Calculated properties

According to DFT (r2SCAN), In8Al2P8BiSb (Pm) (+2% biaxial strain in the (010) plane) (remark: doubtful: the k-mesh, or the interpolation on it, may be too coarse) has a shortest distance from Bi to its first shell of neighbours of 2.700 Å and a longest distance from Bi to its first shell of neighbours of 2.936 Å.

According to optPBE-vdW, monoclinic TiAl5TaFe2 (Cm, #8) has a net moment of 0.2 μB per atom.

At the DFT (r2SCAN) level, SrCu3InTe4 (Ama2) shows a density of 5.952 g/cm³, a mean distance to the nearest neighbour of 2.702 Å, a lattice constant a of 11.71 Å, a lattice constant b of 11.76 Å, a lattice constant c of 7.323 Å and a mean distance from the Te site to its first shell of neighbours of 2.698 Å.

At the hybrid DFT (HSE06) level, cubic Mg6TiSe8 (Fm-3m, #225) shows a calculated band gap of 1.8 eV.

According to DFT-PBEsol, HfZr3Ti4Ge4 (Amm2) (-2.4% biaxial strain in the (010) plane) has a volume of 17 Å³ per atom.

At the MS-B86bl level, tetragonal Ta2Ge (I4/mmm, #139) shows a density of states within about 0.2 eV of the Fermi level of 0.468 states/eV per atom and a mean Fermi velocity of 5.447 10⁵ m/s.

According to vdW-DF, rhombohedral Cr2ZnC (R-3m, #166) has a volume of 12 Å³ per atom.

According to MACE-MPA-0 (machine-learned potential), rhombohedral BeHg2ZnTe4 (R3m, #160) has a bulk modulus of 42 GPa.

At the MACE-MPA-0 (machine-learned potential) level, MnCu2Ga (P4/mmm) (remark: not the ground state; without LO-TO splitting) shows a top optical phonon of 219 cm⁻¹.

According to DFT (r2SCAN), CuGa2AsSe2 (I-4m2) has a volume of 22 Å³ per atom.

According to r2SCAN+D3(BJ), CH4N2S (Pmc21) (remark: doubtful) has a hole mass (harmonic mean over directions) of 1.570 m_e.

According to MACE-MPA-0 (machine-learned potential), trigonal Na2ThP2 (P-3m1, #164) has an energy of formation of -0.8 eV per atom.

According to MS1, rhombohedral TiRhCoSn (R3m, #160) has a largest spin moment on one atom of 1.611 μB.

According to mBEEF, monoclinic Pb2Sn2HgS5 (Cm, #8) (Cm chemical order, 50% hetero-pairs) (remark: doubtful: it includes the strain energy of another functional's geometry) has an energy relative to the Cm order with 14% unlike pairs of -2.628 meV/atom.

According to DFT (LDA), NpNi2 (R-3m) has a density of states within about 0.4 eV of the Fermi level of 1.942 states/eV per atom and a largest spin moment on one atom of 2.742 μB.

At the AM05 level, hexagonal Sc6RuSe2 (P-62m, #189) (pressurized to 3 GPa) shows a density of states within about 0.2 eV of the Fermi level of 0.973 states/eV per atom.

According to hybrid DFT (HSE06), monoclinic Li2CrCl4 (C2/m, #12) has a volume of 20 Å³ per atom. As measured, Li2CrCl4 (C2/c) has a volume of 20.39 Å³/atom (diffraction).

At the PET-MAD-S 1.6 (machine-learned potential) level, rhombohedral MoAlO2 (R-3m, #166) shows an elastic constant C44 of 119.8 GPa, a Poisson's ratio (Hill average) of 0.299, a longitudinal speed of sound in a polycrystal of 8.206 km/s, a transverse speed of sound in a polycrystal of 4.393 km/s and an elastic Debye temperature of 654.3 K.

According to hybrid DFT (HSE06), orthorhombic Sr2Sn2Bi (Cmmm, #65) has a calculated band gap of 0.0 eV.

At the DD-PBE0 level, trigonal ytterbium oxysulfide (Yb2O2S) (P-3m1, #164) (pressurized to 12 GPa) (remark: 4f levels left out) shows a calculated smallest direct gap of 4.700 eV.

At the DFT (r2SCAN) level, fluorite-type PtSn2 (+4.5% shear deformation between [110] and [001]) shows a density of states within about 0.2 eV of the Fermi level of 0.323 states/eV per atom, a mean Fermi velocity of 8.986 10⁵ m/s, an energy relative to the unstrained cell of 3.756 meV/atom and a shear stress of 1.216 GPa.

According to MACE-MPA-0 (machine-learned potential), monoclinic Hf2Al2C3 (C2/m, #12) has a volume of 13 Å³ per atom.

According to hybrid DFT (HSE06), monoclinic ordered GeSe0.25Te0.75 (Pm, #6) (pressurized to 6 GPa) has a calculated smallest direct gap of 0.305 eV.

At the MACE-MPA-0 (machine-learned potential) level, monoclinic BaPb5O6 (C2/m, #12) shows an energy of formation of -1.4 eV per atom.

According to hybrid DFT (HSE06), hexagonal MoNi5 (P-62m, #189) (pressurized to 20 GPa) has a calculated band gap of 0.0 eV.

At the DFT (r2SCAN) level, tetragonal Al2SbBi (P-4m2, #115) (at the lattice parameters of Ga2SbBi) shows a bulk modulus of 53 GPa.

At the r2SCAN+rVV10 level, trigonal ordered Cd0.125Hg0.375Zn0.5Se (P3m1, #156) shows an energy of formation of -0.6 eV per atom.

According to DFT (r2SCAN), rhombohedral Sc3In3SnSe8 (R-3m, #166) has a volume of 27 Å³ per atom.

According to N12, AlBiO3 (C2/m) has a calculated band gap of 2.6 eV.

According to r2SCAN+rVV10, trigonal ordered Hf0.5Zr0.5S0.25Se1.75 (P3m1, #156) ((0001) in-plane biaxial strain of +3%) has a strain normal to the (0001) plane of -1.529 %.

According to DFT (r2SCAN), rhombohedral Au4B (R-3m, #166) ((0001) in-plane biaxial strain of -2.4%) (remark: doubtful) has a lattice constant c of 15.87 Å.

At the hybrid DFT (HSE06) level, MgCu8 (I4/mmm) shows a calculated band gap of 0.0 eV.